Simulation summary

[a Pourbaix diagram (r2SCAN, with tabulated energies of ions and oxides)] intermetallic Sr3Hg2 (P4/mbm), pH: 7: aqueous decomposition free energy ΔG_pbx at 1.23 V and pH 7 = 4.52 eV/atom, fraction of non-O, non-H atoms dissolved or released as gas at pH 7 and 1.23 V = 100 %, V(O-containing solid products)/V(parent) at pH 7, E = 1.23 V = 0.0